First-principles data

Ga$_4$Al$_2$As$_5$P (P1) | HSE06@PBE | calculated electronic band gap: 1.8 eV
HfZr$_3$Se$_7$S (C2) | LDA | calculated electronic band gap: 0.0 eV
Si$_3$As$_3$N (P6$_3$/m), (0001) surface plane, 7.7 Å film | HSE06@PBE | calculated electronic band gap: 1.1 eV
MnBi2Te4 (R-3m) | PBE+D3(BJ) | calculated electronic band gap: 0.3 eV; vs experimental value: band gap = 0.17 eV (single crystal, 30 K, infrared interband onset)